First-principles data

When TlAu3O2 [P-3m1] is calculated with GW (G0W0@LDA), the calculated smallest direct gap is 1.864 eV.
When AlSn [#166] is calculated with r2SCAN, the calculated band gap E$_g$ is 0.00 eV.
When ordered WS$_{1.5}$Se$_{0.5}$ [#164] is calculated with SevenNet-0 (machine-learned potential) (remark: doubtful: it includes the strain energy of another functional's geometry), the total energy with respect to the P3m1-ordered phase is 1.203 meV atom⁻¹.
When kyanite (Al$_2$SiO$_5$) [#2] is calculated with r2SCAN, the lattice constant a is 5.568 angstrom, the b-axis lattice constant is 7.123 angstrom, the lattice constant c is 7.851 angstrom, the mass density is 3.671 g/cc, the average nearest-neighbor distance ⟨d$_{NN}$⟩ is 1.717 angstrom and the d$_{min}$(Al–any atom) is 1.819 angstrom. When it is measured, a = 7.12, b = 7.848, c = 5.574 Å (single crystal, single-crystal X-ray diffraction, on the paper's own axes) and the density is 3.59 g/cm³ (kyanite, given as specific gravity).
When Ga2NSb [P3m1] is calculated with WC, the DOS within ~0.2 eV of E$_F$ is 0.389 states/eV per atom.
We ran r2SCAN on a sheet of WMoS3Se (-1.6% uniaxial strain in its plane, at right angles to a shortest lattice vector) (remark: doubtful) and found that its EA is 4.20 eV.
When ZnTe [#216] (-4.5% uniaxial deformation along [110], cell otherwise fixed) is calculated with PBE (remark: doubtful), the static k value is 11.4. When unstrained ZnTe (sphalerite, F-43m) is measured, the static permittivity is 9.67.
We ran LDA on W4Se5Te3 [P3m1] (-1.5% uniaxial strain along [1-100]) (remark: doubtful) and found that its hole conductivity effective mass (directional harmonic mean) is 1.074 m0.
When Lu$_4$ZrO$_4$Se$_4$ [#12] is calculated with PBE, the E$_f$ is -2.71 eV per atom.
When ordered SrHf$_{0.5}$Ti$_{0.5}$O$_3$ [#25] is calculated with SevenNet-0 (machine-learned potential), the lowest Γ-point phonon frequency excluding acoustic modes (imaginary reported as negative) is -146.4 cm-1.
We ran r2SCAN on ordered In$_{0.5}$Ga$_{0.5}$AlO$_3$ [#8] and found that its V/N is 10.9 Å³/atom.
We ran r2SCAN on CeB$_6$ [#221] and found that its calculated band gap E$_g$ is 0.00 eV.